| compound | space group | case | theory | calculated band gap [eV] | measured |
|---|---|---|---|---|---|
| In2Te3 | R-3c | - | DFT-HSE06 | 0.00 | In2Te3 (α, F-43m): band gap 1.2 eV (0 K) |
| FeOPdTe | P4/nmm | (100) surface, 7.7 Å film | DFT-HSE06 | 0.00 | - |
| InAl2B2As5 | R3m | (11-20) surface, 3.8 Å film | DFT-HSE06 | 2.10 | - |
| Hf2N | P-3m1 | (10-10) surface, 16.7 Å film | r2SCAN+SOC | 0.00 | - |
| Au2CaMg | R-3m | (11-20) surface, 7.0 Å film | DFT-HSE06 | 0.00 | - |
| PtRuScSn | I-4m2 | (100) surface, 8.6 Å film | HISS | 0.00 | - |
| F3Li2MoNaO3 | R3 | - | DFT-HSE06 | 5.79 | - |
| ordered Mg0.2Hg0.8Se | I-4m2 | (100) surface, 4.3 Å film | DFT-HSE06 | 2.06 | - |
| CsFeGaF6 | P312 | - | HISS | 4.91 | - |
| Ba3AsPO2Se6 | P3m1 | - | DFT-HSE06 | 1.66 | - |
| BiCaO4Sb | C2/m | - | DFT-PBEsol | 1.84 | - |
| MgCu3Zn2 | P63/mmc | - | HSE03 | 0.00 | - |
| Co3NiPd | R3m | (11-20) surface, 8.9 Å film | DFT-HSE06 | 0.00 | - |
| Ca2Nb2O7 | C2/m | (110) surface, 5.5 Å film | vdW-DF3-opt1 | 3.95 | bulk Ca2Nb2O7 (phase not stated): band gap 4.3 eV (powder) |
| AsRhTi | P-62m | (10-10) surface, 22.3 Å film | DFT-HSE06 | 0.00 | - |
| Ga2Te5 | C2/m | - | HISS | 0.92 | Ga2Te5 (I4/m): smallest direct gap 1.36 eV (film, optical absorption corrected for scattering) |
| AlCrHfRu | F-43m | (110) surface, 11.0 Å film | DFT-r2SCAN | 0.00 | - |
| C3Ta2Y2 | C2/m | - | r2SCAN+D3(BJ) | 0.00 | - |
| In2Rh | Fm-3m | (110) surface, 11.1 Å film | r2SCAN+SOC | 0.00 | - |
| IrTaZn2 | F-43m | - | HISS | 0.50 | - |
| NiAs-type CoSb | - | - | r2SCAN+SOC | 0.00 | - |
| As3SbTe3 | Cm | - | rev-vdW-DF2 | 0.00 | - |
| IrRu5 | P-62m | (10-10) surface, 16.2 Å film | DFT-HSE06 | 0.00 | - |
| Co2LaPt3 | Cmmm | - | DFT-HSE06 | 0.00 | - |